Computed values

According to r2SCAN+U, CrTcSbO6 [P-421m] has a formation energy of -1.91 eV per atom.
According to r2SCANh, tetragonal NaBeP [P4/nmm, no. 129] has a calculated band gap of 2.40 eV.
According to DFT-PBE, orthorhombic PbLuO2F [Pnma, no. 62] (compare: mixture) has a band gap in PBE of 2.52 eV.
According to r2SCAN+rVV10, orthorhombic MnVI4 [Imma, no. 74] has a magnetic moment of 0.00 μB per atom.
According to PET-MAD corrected by r2SCAN, tetragonal Ti2Cu [I4/mmm, no. 139] has a heat of fusion per volume of the cold crystal of 1.94 kJ/cm³.
At the RPBE against the same mixture level, rhombohedral KPbF3 [R3c, no. 161] (compare: mixture) shows an energy in RPBE above the mixture of its competing phases of -28 meV per atom.
At the DFT-r2SCAN level, half-Heusler MnIrSb shows a bulk modulus of 140 GPa.
According to DFT-r2SCAN, Li3LuBi2 [I-42d] has a formation energy of -0.67 eV per atom.
At the DFT-r2SCAN level, monoclinic CoF4 [P2_1/c, no. 14] (remark: the magnetic order is undecided) shows a magnetic moment of 0.00 μB per atom.
According to DFT-r2SCAN, rhombohedral Mn3Fe5Co8 [R-3m, no. 166] has a density of 8.27 g/cm³, an energy above competing phases of -2 meV/atom, a cohesive energy of 4.65 eV/atom and a states at Fermi level of 0.16 per eV per atom.
At the DFT-r2SCAN level, TiNiGe half-Heusler shows a formation energy of -0.75 eV per atom.
Experiment gives Li4SiS4 (orthorhombic, Pnma) a density of 1.864 g/cm³ (calculated from X-ray cell). At the DFT-PBEsol level, tetragonal Li4SiS4 [P4_2/nmc, no. 137] shows a density of 1.79 g/cm³.
Measurements on Cs3Cr2Cl9 (P63/mmc) find a volume of 28.85 Å³/atom (diffraction). At the r2SCAN+U level, rhombohedral Cs3Cr2Cl9 [R3m, no. 160] shows a volume of 29.5 Å³ per atom.
At the DFT-PBE level, hexagonal Sc5Be3B12 [P-6m2, no. 187] shows a shear modulus of 187 GPa and a Young's modulus of 420 GPa.
At the DFT-HSE06 level, rhombohedral Li3SbS3 [R3c, no. 161] shows a calculated least direct gap of 3.38 eV.
At the DFT-PBE level, tetragonal Gd2PdN2 [I4/mmm, no. 139] shows a volume of 15.8 Å³ per atom.
According to r2SCAN+rVV10, monoclinic ScICl [C2/m, no. 12] has a volume of 27.9 Å³ per atom.
Experimentally, VBr3 (R-3) has a density of 4.2 g/cm³ (293 K, pyknometry). At the r2SCAN+U level, hexagonal VBr3 [P6_3/mcm, no. 193] shows a density of 3.91 g/cm³ and an energy above competing phases of 29 meV/atom.
According to r2SCANh, CaHfO3 [Imma] has a magnetic moment of 0.00 μB per atom.
According to PBEsol, at 300 K with vibrations, tetragonal Ti4VSi3 [I4/mcm, no. 140] has a volume at 300 K with vibrations by PBEsol of 14.50 Å³ per atom.
At the r2SCAN+rVV10 level, monoclinic TaO2Cl [P2_1/m, no. 11] shows a formation energy of -2.67 eV per atom.
At the DFT-r2SCAN level, Li5Mg3Pt8 [Pm-3m] shows a magnetic moment of 0.00 μB per atom.
According to DFT-r2SCAN, triclinic MnSbF8 [P-1, no. 2] (remark: the magnetic order is undecided) has a magnetic moment of 0.40 μB per atom.
According to DFT-HSE06, orthorhombic CsWOF5 [Imm2, no. 44] has a calculated band gap of 6.11 eV.
At the r2SCAN+rVV10 level, cubic K4I3Br [Pm-3m, no. 221] shows a magnetic moment of 0.00 μB per atom.
At the PBE0 level, BaPbF4 [Pmn21] (no spin) shows a calculated least direct gap of 6.80 eV and a density of 6.67 g/cm³.
According to DFT-PBE, monoclinic Mn3Sb4 [C2/m, no. 12] has a magnetic moment of 1.15 μB per atom.
According to evGW0 from PBE, tetragonal KMgP [P4/nmm, no. 129] has a least direct gap by evGW0 of 2.98 eV.
At the DFT-HSE06 level, Ba4Zn2Ta2O11 [I4/mmm] shows a calculated least direct gap of 4.56 eV.
At the r2SCAN+U level, tetragonal Na4FeO5 [P4/n, no. 85] shows a magnetic moment of 0.00 μB per atom.
According to DFT-r2SCAN, monoclinic AcPaO4 [C2/c, no. 15] has a magnetic moment of 0.00 μB per atom.
According to DFT-r2SCAN, cubic MnRuIrSb [F-43m, no. 216] has a magnetic moment of 1.25 μB per atom.